C18H12F4I2N2 (P-1): calculated and measured properties

Volume: calculated: r²SCAN+rVV10 11.53 Å³/atom | experiment: 12.50 Å³/atom (296 K, diffraction); 12.51 Å³/atom (296 K, diffraction)